Within PET-MAD-S 1.6 (machine-learned potential), TaW2SiGe5 (No. 8) is found to have a lowest zone-center optical phonon frequency (negative if imaginary) of 135.4 cm^-1.

PtNi3 (No. 65) was studied in PW91, where its net spin moment equals 0.55 μ_B/atom. Experimentally, Ni0.75Pt0.25 (alloy) has a saturation moment per atom of 0.44 μB.

Within PBE, CdPbS2 (No. 115) is found to have a V/N of 31.0 A^3/atom.

Within revPBE, CuO (No. 131) (+0.5% biaxial strain in the (001) plane) is found to have a calculated band gap of 0.00 eV.

Ge2HfTiO6 (No. 107) (at 6 GPa) was studied in r2SCAN, where its conduction-band effective mass equals 0.41 m_0.

wurtzite CdSe (P63mc) was studied in PBE+D3, where its Debye temperature derived from elastic moduli equals 168.5 K. Experiment gives CdSe (P63mc) a Debye temperature of 181 K.

Within PET-OMat-S (machine-learned potential), HfNbTi2O8 (No. 35) is found to have a lowest zone-center optical phonon frequency (negative if imaginary) of 103.1 cm^-1.

Ta6VSiC4 (P-6m2) was studied in r2SCAN, where its formation energy equals -0.53 eV per atom.

Within Stillinger-Weber (force field), HgZnTe2 (No. 156) (+1% uniaxial strain along [0001]) is found to have a strain-induced change in total energy of 0.487 meV atom⁻¹ and a tension-positive uniaxial stress of 0.509 GPa.

Ni4GeSi3 (No. 38) (+1.5% biaxial strain in the (001) plane) was studied in PBEsol, where its density of electronic states g(E) within roughly 0.2 eV on either side of the Fermi level equals 0.298 states/eV per atom, its strain-induced change in total energy equals 4.759 meV atom⁻¹ and its average in-plane stress (σ_xx + σ_yy)/2 (tensile > 0) equals 4.318 GPa.

Within PBEsol, NbW2ReSe8 (P3m1) is found to have a density of electronic states g(E) within roughly 0.4 eV on either side of the Fermi level of 0.389 states/eV per atom, a degree of spin polarisation around E_F of 9.68 % and a maximum atom-resolved spin moment of 0.378 Bohr magnetons.

Within PBEsol, InAs (+4.5% shear strain between [001] and [110]) is found to have a ⟨d_NN⟩ of 2.621 angstrom, a min. In–1NN distance of 2.621 angstrom and a maximum first-shell In–neighbour separation r_max of 2.657 angstrom.

Within PBEsol, SnMgGe2N4 (No. 8) (+1.2% biaxial strain in the (001) plane) is found to have a V/N of 13.5 A^3/atom.

Within PBEsol, RbCuMnS2 (No. 119) (-4.5% biaxial strain in the (001) plane) is found to have a maximum atom-resolved spin moment of 3.945 Bohr magnetons.

PbSnSTe (No. 12) (+0.5% uniaxial strain along [010]) was studied in PBE, where its strain-induced change in total energy equals 0.124 meV atom⁻¹ and its tension-positive uniaxial stress equals 0.270 GPa.

TiVO4 (I-4m2) (started as Pmn21) was studied in PBEsol, where its formation energy equals -2.74 eV per atom.

Within LDA, KAg2NbS4 (I-42m) is found to have a calculated minimum vertical band gap of 0.844 eV.

Within LDA, SnGe (R-3m) (-1.5% biaxial strain in the (0001) plane) is found to have a calculated band gap of 0.00 eV.

Within PET-OMat-S (machine-learned potential), Mn4Al11 (P-1) (+3.6% biaxial strain in the (100) plane, other dimensions held) is found to have a strain-induced change in total energy of 29.47 meV atom⁻¹ and an average in-plane stress (σ_xx + σ_yy)/2 (tensile > 0) of 8.471 GPa.

Within GFN1-xTB (tight binding), Th2S3-type Ti2O3 is found to have a V/N of 8.8 A^3/atom. Experiment gives Ti2O3 (R-3c) a volume of 10.53 Å³/atom (diffraction).

YLuAl2O6 (No. 164) (+0.8% biaxial strain in the (10-10) plane) was studied in mBJ, where its directional harmonic mean hole mass ⟨1/m_h*⟩⁻¹ equals 1.716 m_0.

GdZn2Al (No. 166) was studied in PBE+U, where its net spin moment equals 0.00 μ_B/atom.

CuPt-ordered InAlP2 (R3m) (-4.5% biaxial strain in the (0001) plane, other dimensions held) was studied in PBEsol+D3(BJ), where its strain-induced change in total energy equals 61.00 meV atom⁻¹ and its average in-plane stress (σ_xx + σ_yy)/2 (tensile > 0) equals -10.49 GPa.

Within SevenNet-l3i5 (machine-learned potential), Cu2Te (C2/c) is found to have a formation energy of 0.10 eV per atom. In the lab, Cu2Te (phase not stated) shows a formation enthalpy of -10 kcal/mol (298 K).

Within HSE06@PBE, Ge3Si3N8 (Pm) is found to have a calculated band gap of 4.60 eV.

Within vdW-DF, LiIrIn2 (No. 225) is found to have a C44 of 55.45 GPa, a ν_H of 0.345, a polycrystalline longitudinal sound velocity of 3.662 km s⁻¹, a polycrystalline shear wave velocity of 1.782 km s⁻¹ and a Debye temperature derived from elastic moduli of 225.8 K.

A sheet of NbMoS2Se2 was studied in MS2 (remark: doubtful: it includes the strain energy of another functional's geometry), where its formation energy equals -0.89 eV per atom.

Within PW91, TiIrPd2Si4 (No. 6) is found to have a V/N of 14.8 A^3/atom.

Within PBEsol, K2MnF4 (No. 139) (+0.75% uniaxial strain along [110]) is found to have an average strain perpendicular to the loading direction of -0.255 %.

Within rigid-ion Morse (force field), Ba3ZrTi2O9 (Pmm2) (at 16 GPa) (remark: doubtful) is found to have a V/N of 12.5 A^3/atom.

Sr2HfZrO6 (P4/mmm) was studied in PBEsol, where its V/N equals 13.9 A^3/atom.

Within LAK, PtIrCu2 (No. 160) is found to have a density of electronic states g(E) within roughly 0.2 eV on either side of the Fermi level of 0.874 states/eV per atom and an average band velocity magnitude at E_F of 3.686 10⁵ m/s.